DFT results

[HSE06 hybrid DFT] β-silicon nitride, -0.8% biaxial strain in the (0001) plane: theoretical energy gap = 5.63 eV; vs measured: unstrained Si3N4 (amorphous): band gap 5.0 eV (stoichiometric)
[r²SCAN+rVV10] TiHf2O6 (P-3m1, No. 164), on the lattice of Hf2ZrO6: me* = 2.57 m₀
[DFT (PBE)] B3 beryllium sulfide, -1% uniaxial strain along [001]: frequency of the lowest Γ-point optical mode (negative values denote imaginary frequencies) = 559.3 cm-1, average ε∞ = 5.269, isotropically averaged refractive index n(λ → ∞) = 2.296, birefringence (ne − no) = -0.009
[rev-vdW-DF2] Sc2Ge2Te5 (P-3m1, No. 164), +1% uniaxial strain along [1-100], other dimensions held: average nearest-neighbor distance = 2.921 Å, shortest bond length from Te to its first coordination sphere = 2.846 Å, longest Te bond length in the first coordination shell = 3.085 Å
[DFT (PBE)] NbZrHfN3 (P3m1, No. 156), +3.6% biaxial strain in the (10-10) plane, other dimensions held: average nearest-neighbor distance = 2.269 Å, shortest bond length from N to its first coordination sphere = 2.231 Å, longest N bond length in the first coordination shell = 2.403 Å
[DFT (PBE)] Ca2SnO4 (Pbam), -0.5% uniaxial strain along [001] (remark: without LO-TO splitting): highest phonon wavenumber at q = 0 (without LO–TO splitting) = 582 cm-1
[HSE06@PBE] HfZr3S8 (P-43m): theoretical energy gap = 2.10 eV
[PET-OMat-S (machine-learned potential)] TaN (tantalum nitride) (I4_1md, No. 109), -1.5% biaxial strain in the (110) plane, other dimensions held: energy relative to the unstrained structure = 13.29 meV/atom, mean in-plane stress (negative in compression) = -13.31 GPa
[RPBE] fluorite cadmium fluoride (Fm-3m, No. 225): E_form = -2.07 eV per atom; vs measured: formation enthalpy -164.9 kcal/mol (298 K)
[HSE06@PBE] Sb2SeTe2, 2D sheet (remark: doubtful): electron affinity (EA) = 3.83 eV
[DFT (PBEsol)] GdGa2AlO6 (R3), +1.5% uniaxial strain along [0001], other dimensions held: magnetic moment per atom = 0.70 μB/atom
[WC] Bi2Pd (P31m, No. 157): electronic density of states near the Fermi level (within about 0.2 eV) = 0.425 states/eV per atom
[HSEsol] VSe (vanadium monoselenide) (Cmcm, No. 63): largest on-site spin moment = 2.357 μB
[HSE06@PBE] Ga5InP3As3 (Cm, No. 8), -1.5% biaxial strain in the (001) plane: theoretical minimum vertical band gap = 1.499 eV
[DFT-LDA] GaTlSeTe (Cm, No. 8): volume = 26.2 Å³ per atom
[DFT (PBE)] NbSi5C3Ge3 (P3m1), +2.4% biaxial strain in the (0001) plane: lattice constant a = 3.554 Å, c-axis lattice parameter = 18.14 Å, density = 4.077 g/cc, average nearest-neighbor distance = 2.082 Å, shortest bond length from C to its first coordination sphere = 1.864 Å, longest C bond length in the first coordination shell = 2.124 Å
[PBEsol+U] Cs3CuF5 (P4/mbm), +3% uniaxial strain along [110], other dimensions held: largest on-site spin moment = 0.710 μB
[DFT (PBEsol)] Sn8AuPd (C222, No. 21), +1.6% uniaxial strain along [010], other dimensions held: uniaxial stress σ (positive in tension) = 1.219 GPa
[DFT (PBEsol)] ordered Ge0.2Si0.8C (P3m1, No. 156), +1% biaxial strain in the (0001) plane, other dimensions held: theoretical energy gap = 1.34 eV
[DFT-LDA] Ni9FeMn2 (Cmmm, No. 65), +2% biaxial strain in the (001) plane: electronic density of states near the Fermi level (within about 0.4 eV) = 1.018 states/eV per atom, spin polarization near EF = -0.24 %, largest on-site spin moment = 2.940 μB
[EAM (force field)] WMo2 (P-3m1), +0.5% biaxial strain in the (0001) plane (remark: without LO-TO splitting): highest phonon wavenumber at q = 0 (without LO–TO splitting) = 251 cm-1
[PET-OMAD-S+D3(BJ) (machine-learned potential)] ordered In0.75Ga0.25Te (P3m1, No. 156) (remark: without LO-TO splitting): highest phonon wavenumber at q = 0 (without LO–TO splitting) = 244 cm-1
[DFT (PBE)] Cd4AgRh (I4/mmm, No. 139): volume = 22.8 Å³ per atom
[DFT (PBE)] delafossite copper indium oxide (R-3m, No. 166): volume = 14.4 Å³ per atom; vs measured: volume 13.60 Å³/atom (diffraction)
[DFT-LDA] ordered AlP0.5As0.5 (P3m1, No. 156), +1% biaxial strain in the (0001) plane: energy relative to the unstrained structure = 2.332 meV/atom, mean in-plane stress (negative in compression) = 1.745 GPa
[DFT (PBE)] ordered CsBa1.5Sr1.5 (R3m, No. 160), -2% uniaxial strain along [0001]: lattice constant a = 7.248 Å, c-axis lattice parameter = 34.77 Å, density = 2.962 g/cc, average nearest-neighbor distance = 4.328 Å, shortest bond length from Cs to its first coordination sphere = 4.313 Å, longest Cs bond length in the first coordination shell = 4.442 Å
[WC] Zr3GeO8 (Cmmm, No. 65) (remark: doubtful: it includes the strain energy of another functional's geometry): E_form = -2.98 eV per atom
[PET-OMat-S (machine-learned potential)] NaGa4 (I4/mmm): frequency of the lowest Γ-point optical mode (negative values denote imaginary frequencies) = 52.19 cm-1
[DFT-LDA] B2NAs (P-6m2, No. 187) (remark: doubtful: the cell is unstable against strain in DFT): elastic tensor component C44 = 13.84 GPa, νH = 0.411
[PW91] Fe2TaW (Fm-3m, No. 225): electronic density of states near the Fermi level (within about 0.2 eV) = 0.877 states/eV per atom, avg. Fermi velocity vF = 3.091 10⁵ m/s, spin polarization near EF = 58.35 %, largest on-site spin moment = 1.396 μB
[PBE+D3(BJ)] Al4B4N4As3P (P-6m2, No. 187), +1.5% biaxial strain in the (0001) plane: lattice constant a = 6.548 Å, c-axis lattice parameter = 6.512 Å, density = 3.180 g/cc, average nearest-neighbor distance = 1.877 Å, shortest bond length from As to its first coordination sphere = 1.895 Å, longest As bond length in the first coordination shell = 1.917 Å
[DFT (PBEsol)] ordered Hg0.2Cd0.8S (R3m, No. 160): volume = 25.0 Å³ per atom